Computed values

Task: estimate the PBEsol result for tetragonal ordered In0.2Sc0.8N (I4/m).
Answer: theoretical minimum vertical band gap 1.454 eV

Task: estimate the WC result for NiCO3 (R-3c) (no spin).
Answer: energy with respect to the ferromagnetically initialized state 678.5 meV per Ni atom

Q: What does PBEsol give for a sheet of ZrVS4?
A: The workfunction is 5.89 eV.

Task: estimate the PBEsol result for cubic CaZrO3 (Pm-3m) (at 3 GPa) (remark: without LO-TO splitting).
Answer: highest-frequency Γ mode without LO–TO splitting 635 cm-1

Task: estimate the HSEsol result for B1 InN.
Answer: theoretical minimum vertical band gap 1.758 eV
Experiment gives InN (P63mc) a band gap of 0.7 eV (photoluminescence).

Q: What does LDA give for a freestanding sheet of ordered GaTe0.5Se0.5?
A: The minimum optical phonon frequency ω_min at the Γ point (imaginary modes negative) is 49.44 cm-1.

Task: estimate the HSE06@PBE result for tetragonal K2SrH2I2 (P4/mmm) (under 4 GPa pressure).
Answer: theoretical minimum vertical band gap 3.820 eV

Task: estimate the LDA result for a freestanding sheet of molybdenum telluride MoTe2 (ε_biax = +1% in plane) (remark: without LO-TO splitting).
Answer: highest-frequency Γ mode without LO–TO splitting 298 cm-1

Task: estimate the HSEsol result for a freestanding sheet of ordered Mo0.25W0.75S2.
Answer: VBM depth below vacuum 6.18 eV

Q: What does PBEsol give for CdGa2O4 (I-4) (remark: doubtful)?
A: The hole eff. mass (directional harmonic avg.) is 0.723 m_e.

Task: estimate the r2SCAN result for In2Al2AsSb3 (Pmm2).
Answer: minimum optical phonon frequency ω_min at the Γ point (imaginary modes negative) 43.21 cm-1

Q: What does PET-OMAD-S+D3(BJ) (machine-learned potential) give for trigonal Sn3TiS2Se6 (P-3m1)?
A: The G_H is 26.83 GPa, the Hill-averaged Young's modulus is 67.97 GPa, the elastic constant C11 is 117.7 GPa, the elastic constant C12 is 33.36 GPa, the elastic constant C13 is 26.99 GPa and the elastic constant C33 is 56.48 GPa.